DFT results

| Crystal | Symmetry | System | Method | Calculated band gap [eV] | observed |
|---|---|---|---|---|---|
| MoWGeSi₃ | Pm | - | r2SCAN+rVV10 | 0.00 | - |
| Co3Fe | Pm-3m | (111) surface, 8.0 Å film | DFT (PBE) | 0.00 | - |
| Cd₂Th | P6/mmm | - | r2SCAN+SOC | 0.00 | - |
| B1 BaSe | - | (0 0 1) face, 16.4 Å thin film | WC | 1.83 | bulk BaSe (Fm-3m): band gap = 3.7 eV |
| NbTiO₄ | I4̄m2 | (1 0 0) face, 7.8 Å thin film | HSEsol | 0.00 | - |
| rhombohedral InSe | - | two-dimensional (2D) nanosheet, number of layers: 3 | rev-vdW-DF2 | 0.67 | InSe (layered, R3m): band gap = 1.25 eV (few layers, 300 K, photocurrent spectroscopy) |
| InScYN₃ | P3m1 | (112̄0) face, 10.1 Å thin film | hybrid DFT (HSE06) | 1.88 | - |
| Li2TaNbO6 | R3 | - | DFT (PBEsol) | 4.06 | - |
| ordered Ga₀.₇₅Al₀.₂₅N | P3m1 | (112̄0) face, 6.3 Å thin film | HSE06@PBE | 3.31 | Ga0.75Al0.25N (alloy): optical gap = 4.2 eV (film, nanostructure, 10 K, approximate absorption edge, waveguide layer in GaN quantum dot heterostructure, photoluminescence excitation) |
| InAl₅N₆ | C2/m | (0 1 0) face, 4.4 Å thin film | DFT (PBE) | 0.00 | - |
| Bi2Sb4Se9 | - | sheet | rSCAN | 0.75 | - |
| zinc-blende CdTe | F-43m | - | hybrid DFT (HSE06) | 1.66 | band gap = 1.4 eV (298 K, direct) |
| CdCaSi₂O₆ | C2/c | - | DFT-LDA | 3.64 | - |
| HfZrAs2Br2 | P2/m | - | DFT-LDA | 0.00 | - |
| scheelite SrWO4 | I41/a | (001) surface, 8.9 Å film | HSE06@PBE | 6.33 | - |
| monoclinic GaInO₃ | - | (1 0 0) face, 12.7 Å thin film | DFT (PBEsol) | 1.78 | bulk GaInO3 (β-Ga2O3 type, C2/m): band gap = 3.3 eV (approximate) |
| TaMoS4 | C2/m | sheet, 1 layer | r2SCAN+D3(BJ) | 0.00 | - |
| LaSi₂TaO₈ | I4̄m2 | - | HSE06@PBE | 4.96 | - |
| In₃PAsSb | Cm | - | DFT-LDA | 0.00 | - |
| w-BN | P63mc | (11-20) surface, 3.8 Å film | WC | 2.13 | bulk BN (hexagonal, P63/mmc): band gap = 5.96 eV (indirect) |
| zinc-blende BeSe | F-43m | - | PBE+D3(BJ) | 4.00 | band gap = 4.0 eV |
| PtS₂ | P3̄m1 | two-dimensional (2D) nanosheet, number of layers: 2 | HSEsol | 1.34 | PtS2 (1T layered, P-3m1): band gap = 1.03 eV (few layers, film, 3.8 nm, 77 K, STS) |
| monoclinic HfO₂ | P2₁/c | (0 1 0) face, 7.8 Å thin film | DFT (PBE) | 1.86 | bulk HfO2 (monoclinic, P21/c): band gap = 6.0 eV (approximate) |
| Na4SiGeS5O | Cm | - | DFT (PBE) | 2.18 | - |